[r²SCAN] BaZnIn (Pnma): computed Eg = 0.00 eV
[Boltzmann equation in the hybrid HSE06] La2Zr2O7 (Fd-3m): fractional contribution of the wave-like channel to κph at T = 300 K (BTE, HSE06 force constants) = 28.18 %, ratio of maximum to minimum directional lattice thermal conductivity at 300 K from the Boltzmann transport equation with HSE06 = 1.00, lattice thermal conductivity along the least conductive direction at 300 K (BTE, HSE06) = 2.10 W/m·K, average phonon linewidth-to-frequency ratio at 300 K from the Boltzmann transport equation with HSE06 = 5.74 %, average lattice thermal conductivity at 300 K (HSE06) = 2.1 W/m·K [experiment: thermal conductivity 2.14 W/(m K) (polycrystal, 95.5% dense, 295 K, laser flash)]
[linear response in r2SCAN] C40 TaSi2 (P6222, no. 180): dimensionless e-ph coupling constant = 0.38
[r²SCAN] Nd5Pb2Sn2 (Cmce): mass density = 7.94 g/cm^3, energy relative to competing phases = -5 meV atom⁻¹, N(EF) = 0.51 per eV per atom
[G0W0 from r2SCAN] hexagonal titanium ruthenium phosphide TiRu6P4 (P-6m2, no. 187): hot-electron lifetime at 2 eV (G0W0) = 4.7 fs, G0W0 electron inelastic mean free path at 2 eV = 1.4 nm, G0W0 electron inelastic mean free path at 5 eV = 0.7 nm, hot-hole lifetime at 2 eV (G0W0) = 5.2 fs, hole λ_inel (2 eV, G₀W₀) = 0.9 nm
[strained cells' levels (r2SCAN, without spin-orbit coupling)] monoclinic Ag2MgGeS4 (Pc, no. 7), temperature: 600, bands: hse06, carriers: electrons, doping: 19: deformation potential constant E1 for electrons = 4.3 eV
[r²SCAN] tetragonal Zn2GeS4 (I-4, no. 82), temperature: 300: r2SCAN-BTE phonon thermal conductivity at 300 K, maximised over all directions = 11.38 W/m·K, Tr(κL)/3 of the isotopically pure material at 300 K (BTE, r2SCAN functional) = 11.57 W/m·K, τ_4ph⁻¹/τ_tot⁻¹ for heat-carrying modes (r2SCAN-BTE, T = 300 K) = 6.6 %, phonon mean free path at 50% cumulative lattice thermal conductivity at 300 K (BTE, r2SCAN) = 145.9 nm, κph,a (300 K, r2SCAN BTE) = 11.38 W/m·K, phonon thermal conductivity along b at 300 K from r²SCAN Boltzmann transport calculations = 11.38 W/m·K
[r2SCAN+U] LiNbO3-type ZnTiO3 (R3c, no. 161): incompressibility = 198 GPa
[DD-RSH-CAM with spin-orbit coupling] chalcopyrite CdSiAs2: computed Eg = 1.46 eV [experiment: band gap 1.55 eV (chalcopyrite, 298 K, direct)]
[HSE06 with spin-orbit coupling where it matters, at 300 K] tetragonal CuAl3As2Se2 (P-4m2, no. 115): n-type DOS effective mass md* at the HSE06 level = 0.80 mₑ
[r²SCAN] orthorhombic strontium gadolinium oxide SrGd2O4 (Pnma, no. 62): modulus of rigidity (G) = 61 GPa, Young's modulus (Y) = 153 GPa
[r²SCAN] rhombohedral thallium zinc gallium oxide TlZn3GaO6 (R3m, no. 160): mass density = 7.05 g/cm^3, energy relative to competing phases = 28 meV atom⁻¹, cohesive energy of the solid = 3.93 eV per atom
[HSE06] MgZn3S4 (I-42m): computed Eg = 3.56 eV [experiment: Zn0.75Mg0.25S (alloy, P63mc): band gap 3.95 eV (film, 300 K, optical transmission)]
[r²SCAN] rhombohedral strontium gold germanide Sr2Au6Ge3 (R-3c, no. 167): ρ(300 K) = 99.5 μΩ-cm
[full matrix elements in PBEsol, on HSE06's bands] tetragonal MgGa2SiN4 (I-42m, no. 121): μe from full e–ph matrix elements = 680 cm²/Vs
[r²SCAN] hexagonal strontium phosphide SrP (P-62m, no. 189): r2SCAN-BTE phonon thermal conductivity at 300 K, maximised over all directions = 5.54 W/m·K
[HSE06] triclinic Ga2Si2O7 (P-1, no. 2): electronic dielectric constant = 2.92, wavenumber of the lowest optical phonon at the Γ point = 142 cm⁻¹, highest Γ-point phonon frequency including LO–TO splitting = 1234 cm⁻¹
[Boltzmann equation in r2SCAN] HfOS (P213): relative coherence contribution to the lattice thermal conductivity at 300 K (BTE, r2SCAN) = 1.31 %, ratio of maximum to minimum directional lattice thermal conductivity at 300 K from the Boltzmann transport equation with the r2SCAN functional = 1.00, lattice thermal conductivity along the least conductive direction at 300 K (BTE, r2SCAN) = 9.01 W/m·K, average phonon linewidth-to-frequency ratio at 300 K from the Boltzmann transport equation with r2SCAN = 0.77 %, directionally averaged lattice thermal conductivity κL at 300 K from the r2SCAN phonon BTE = 9.01 W/m·K, r2SCAN orientationally averaged lattice thermal conductivity κ_lat for 20 nm grains at 300 K = 3.08 W/m·K
[evGW0 from r2SCAN] rhombohedral zinc aluminum sulfide Zn3Al2S6 (R3, no. 146): minimum direct band gap (evGW0) = 4.48 eV
[phonons alone in r2SCAN, at 300 K] perovskite LaPdO3: r2SCAN electron mean free path at 300 K, including any spin-orbit correction = 1.4 nm, ρph(300 K) = 143.90 μΩ-cm
[r2SCAN+U with independent particles and r2SCAN+U's gap, where absorption reaches 1 per μm] triclinic scandium vanadium oxide Sc7V9O24 (P1, no. 1) (remark: by direct transitions alone, 0.17 eV above the indirect gap): absorption onset (α = 1 μm⁻¹) = 1.21 eV
[r2SCAN+rVV10] cubic neodymium copper antimonide Nd3Cu3Sb4 (I-43d, no. 220): incompressibility = 82 GPa
[r²SCAN] cubic Ca-Be compound CaBe13 (Fm-3c, no. 226): mass density = 1.94 g/cm^3, energy relative to competing phases = -71 meV atom⁻¹, cohesive energy of the solid = 3.78 eV per atom, N(EF) = 0.10 per eV per atom [experiment: density 1.904 g/cm³ (X-ray density)]
[Boltzmann equation in the hybrid HSE06] zircon-type ZrSiO4: ratio of maximum to minimum directional lattice thermal conductivity at 300 K from the Boltzmann transport equation with HSE06 = 1.22, lattice thermal conductivity along the least conductive direction at 300 K (BTE, HSE06) = 19.43 W/m·K, mean relative phonon linewidth at 300 K (HSE06) = 0.9 %, average lattice thermal conductivity at 300 K from the Boltzmann transport equation (HSE06) = 20.84 W/m·K [experiment: thermal conductivity 5 W/(m K) (zircon, ceramic)]